We ran MACE-MPA-0 (machine-learned potential) on Al3S4 in C2/m (remark: without LO-TO splitting) and found that its highest Γ-point phonon frequency is 417 cm^-1.
When C8H6O4 in P-1 (at 1 GPa) is calculated with PET-OMAD-S+D3(BJ) (machine-learned potential) (remark: without LO-TO splitting), the highest Γ-point phonon frequency is 3144 cm^-1.
We ran LDA on CoAu3 in I4/mmm (remark: not the ground state; without LO-TO splitting) and found that its highest Γ-point phonon frequency is 185 cm^-1.
We ran PET-OMat-S (machine-learned potential) on Cr7Ge in Pm-3 (remark: without LO-TO splitting) and found that its highest Γ-point phonon frequency is 309 cm^-1.
We ran Stillinger-Weber (force field) on ordered Cd0.25Zn0.5Hg0.25S in I-4 (remark: without LO-TO splitting) and found that its highest Γ-point phonon frequency is 454 cm^-1.
When AlNb2Mo in Fm-3m is calculated with LDA (remark: without LO-TO splitting), the highest Γ-point phonon frequency is 324 cm^-1.
We ran HSE06 on NbPt3 in Pm-3m (remark: without LO-TO splitting) and found that its highest Γ-point phonon frequency is 168 cm^-1.
When CO2 in Cmce is calculated with r²SCAN+rVV10 (remark: without LO-TO splitting), the highest Γ-point phonon frequency is 2387 cm^-1. In the lab, CO2 (alpha-CO2 (cubic), Pa-3) shows a highest zone-centre phonon of 2344 cm⁻¹ (film, 65 K, infrared transmission spectroscopy).
We ran PET-OMat-S (machine-learned potential) on UBC in Cmcm (biaxially strained by +2.4% in the (001) plane, cell otherwise fixed) (remark: without LO-TO splitting) and found that its highest Γ-point phonon frequency is 898 cm^-1.
We ran PET-OMat-S (machine-learned potential) on Au5Al3 in Cmmm (remark: doubtful: it relaxed to a cell whose proportions differ from the given one's by over 8%; without LO-TO splitting) and found that its highest Γ-point phonon frequency is 276 cm^-1.
When ScMnBr5 in C2/c is calculated with PBEsol (remark: without LO-TO splitting), the highest Γ-point phonon frequency is 258 cm^-1.
We ran SevenNet-l3i5 (machine-learned potential) on CuCoCl3I in P1 (remark: without LO-TO splitting) and found that its highest Γ-point phonon frequency is 301 cm^-1.
We ran PBEsol on BaZrIrAl in F-43m (remark: without LO-TO splitting) and found that its highest Γ-point phonon frequency is 234 cm^-1.
When In2GaN3 in P-4m2 is calculated with PET-OMAD-S+D3(BJ) (machine-learned potential) (remark: without LO-TO splitting), the highest Γ-point phonon frequency is 629 cm^-1.
When RhPt3 in Pm-3m ((001) in-plane biaxial strain of +1.2%) is calculated with PET-OMat-S (machine-learned potential) (remark: without LO-TO splitting), the highest Γ-point phonon frequency is 194 cm^-1.
When Al7P2N3Sb2 in Cm is calculated with PET-MAD-S 1.6 (machine-learned potential) (remark: without LO-TO splitting), the highest Γ-point phonon frequency is 674 cm^-1.
We ran HSEsol on Nb2MoGe2 in P4/mbm (remark: without LO-TO splitting) and found that its highest Γ-point phonon frequency is 314 cm^-1.
We ran PET-OMat-S (machine-learned potential) on Zr2Mo2C3 in R-3m (remark: without LO-TO splitting) and found that its highest Γ-point phonon frequency is 605 cm^-1.
We ran SevenNet-0 (machine-learned potential) on Li3VSSe3 in R3m (remark: without LO-TO splitting) and found that its highest Γ-point phonon frequency is 451 cm^-1.
We ran PET-OMAD-S (machine-learned potential) on Ga3SbAs2 in I-4m2 (remark: without LO-TO splitting) and found that its highest Γ-point phonon frequency is 245 cm^-1.
When In2CrO6 in I-42m is calculated with MACE-MPA-0 (machine-learned potential) (remark: without LO-TO splitting), the highest Γ-point phonon frequency is 926 cm^-1.
We ran PBEsol on Ta4VMn5 in P4/mmm (remark: without LO-TO splitting) and found that its highest Γ-point phonon frequency is 342 cm^-1.
We ran Stillinger-Weber (force field) on ordered Cd0.6Zn0.4Se0.4Te0.6 in Imm2 (remark: without LO-TO splitting) and found that its highest Γ-point phonon frequency is 305 cm^-1.
We ran PBEsol on thortveitite-type Mn2V2O7 ((001) in-plane biaxial strain of -1.6%) (remark: doubtful: it relaxed to a cell whose proportions differ from the given one's by over 8%; without LO-TO splitting) and found that its highest Γ-point phonon frequency is 750 cm^-1.